Formula & Symmetry & System & Functional & Remark & Result & lab value \\
\hline
NaGeTaO5 & C2/c & - & DFT (r2SCAN) & - & hole self-trapping energy 1.188 eV; depth of the self-trapped hole's level 2.86 eV & - \\
monoclinic ScTi$_{2}$N$_{2}$ & C2/m, no. 12 & (40-1)-oriented surface & DFT (r2SCAN) & - & surface energy 1.9 J/m² & - \\
orthorhombic NbRhSi & Pnma, no. 62 & - & DFT (r2SCAN) & - & mean energy of a set of vacancies 2.75 eV & - \\
orthorhombic BaEr$_{2}$Te$_{4}$ & Pnma, no. 62 & - & DFT (r2SCAN) & - & electronic permittivity by r2SCAN 7.63 & - \\
orthorhombic KLaSi(CN$_{2}$)$_{4}$ & P2$_{1}$2$_{1}$2, no. 18 & - & DFT (r2SCAN) & - & energy of formation -0.6 eV per atom & - \\
tetragonal KAg$_{9}$Zn$_{2}$ & I4$_{1}$/amd, no. 141 & (210)-oriented surface & RPBE & relaxed again to a volume 10% larger than its try's & adsorption energy of H by RPBE 0.153 eV; adsorption energy of CO by RPBE -0.06 eV; adsorption energy of H less that of CO by RPBE 0.21 eV & - \\
monoclinic Sn$_{5}$Se$_{6}$ & C2/m, no. 12 & - & r2SCAN+rVV10 & - & elongation of the equilibrium shape 1.01; flatness of the equilibrium shape 1.051; share of the equilibrium shape on its main form of face 26 %; mean surface energy of the equilibrium shape 0.33 J/m²; formation energy of a 5 nm particle -0.352 eV per atom; sphericity of the equilibrium shape 0.95 & - \\
trigonal NaErP$_{2}$S$_{6}$ & P-31c, no. 163 & - & hybrid DFT (HSE06) & 4f levels left out & calculated least direct gap 3.67 eV; calculated band gap with spin-orbit coupling 3.60 eV & - \\
hexagonal Mg$_{3}$BN$_{3}$ & - & - & DD-r2SCANH & - & excess of the least direct gap over the band gap by DD-r2SCANH 0.00 eV & - \\
rhombohedral Sr$_{3}$B$_{2}$S$_{6}$ & R-3c, no. 167 & - & DFT (r2SCAN) & - & volume 24 Å³ per atom & Sr3B2S6 (C2/c): volume = 23.05 Å³/atom (diffraction) \\
hexagonal InTi$_{3}$N$_{2}$ & P6$_{3}$/mmc, no. 194 & (10-10)-oriented surface & DFT (r2SCAN) & - & work function 3.5 eV & - \\
tetragonal Ca$_{2}$Ge$_{7}$O$_{16}$ & P-4b2, no. 117 & neutral Ge vacancy, Ge-rich & PBE0 & - & defect formation energy 7.7 eV & - \\
tetragonal Co$_{9}$Ge$_{4}$B$_{2}$ & I-42m, no. 121 & (110)-oriented surface & RPBE & - & adsorption energy of H by RPBE -0.47 eV & - \\
monoclinic Ag$_{5}$Cd$_{3}$ & C2/m, no. 12 & (001)-oriented surface & r2SCAN+rVV10 & - & work function 4.2 eV & - \\
tetragonal W$_{2}$Tc$_{3}$Al & P4/mmm, no. 123 & - & DFT (r2SCAN) & - & shear modulus 145 GPa; Young's modulus 369 GPa & - \\
hexagonal LaPt$_{4}$Zn$_{6}$ & P-6m2, no. 187 & (10-10)-oriented surface & DFT (r2SCAN) & - & surface energy 1.2 J/m² & - \\